Calculated properties

Compound, Space group, Functional, Remark, Enthalpy of formation [eV per atom], expt.
YWN3, Pm, LAK, doubtful: it includes the strain energy of another functional's geometry, -1.16, -
Cd2ZnSe3, Cc, WC, doubtful: it includes the strain energy of another functional's geometry, -0.58, -
Ru3PtNi2, P3m1, HSE06, doubtful: the cell isn't fully relaxed, 0.00, -
SrAl5, F-43m, HSE06, doubtful: it includes the strain energy of another functional's geometry, 0.04, -
In3AlPAs3, R3m, LDA, -, -0.27, -
HfTi2SiC4, P3m1, SevenNet-0 (machine-learned potential), doubtful: it relaxed to a cell whose proportions differ from the given one's by over 8%, -0.25, -
ZnNi2Cu3, P6/mmm, r2SCAN, -, 0.14, -
YZrInAl, P4mm, LDA, -, -0.39, -
Pd2In, R3m, r2SCAN, -, -0.29, "Pd2In (Pnma): formation enthalpy -181.2 kJ/mol, or -0.6261 eV/atom (powder, 320 K, liquid-tin solution calorimetry)"
Ba2OsH6, Fm-3m, PET-OMat-S+D3(BJ) (machine-learned potential), -, -0.57, -
Bi4As2Se3S, Cm, MACE-MPA-0 (machine-learned potential), -, -0.24, -
W4SiC3, Fmm2, r2SCAN, -, 0.16, -
Sc3Ru2Cu, P4/mmm, TPSS, doubtful: it includes the strain energy of another functional's geometry, -0.48, -
GaAlO3, R32, MS1, -, -2.54, -
InPOS3, P1, PBEsol, -, -0.77, -
Cs2RbSbF6, R3, PBEsol, -, -2.62, -
Y2IrAgC, P4/mmm, r2SCAN+SOC, -, -0.65, -
Mg3Ir2RhIn3, P-62m, SevenNet-l3i5 (machine-learned potential), -, -0.33, -
CaAgGaAl2, I4mm, HSE06, -, -0.37, -
Ag2ZnGeS3Se, Cm, PET-OMat-S+D3(BJ) (machine-learned potential), -, -0.38, -
NiAu, P4/nmm, OFR2, doubtful: it includes the strain energy of another functional's geometry, 0.08, -
SrCo2Al9, P6/mmm, PET-OMat-S (machine-learned potential), -, -0.40, -
CdZn4SSe4, R3m, AM05, -, -0.56, -
Y2TiAlC, P4/mmm, PBEsol, -, -0.42, -
strontium orthoplumbate, Cmce, SevenNet-0 (machine-learned potential), -, -2.06, "Sr2PbO4 (Pbam): formation enthalpy -1565 kJ/mol (powder, 298.15 K, isoperibol solution calorimetry in 6M HCl)"
TaWMoAs3, R3, r2SCAN, -, -0.25, -
GaAlP2, Pmn2_1, LDA, -, -0.52, -
Sr4N2Se, Cmcm, r2SCAN+rVV10, doubtful: it includes the strain energy of another functional's geometry, -1.19, -
YAu, P63/mmc, PBEsol, -, -0.72, -
AuCuSb2, Amm2, LDA, doubtful: it includes the strain energy of another functional's geometry, 0.03, -
Sc2SeS2, Fdd2, LDA, doubtful: it includes the strain energy of another functional's geometry, -2.04, -
CeAu2Cd, Fm-3m, r2SCAN, -, -0.63, -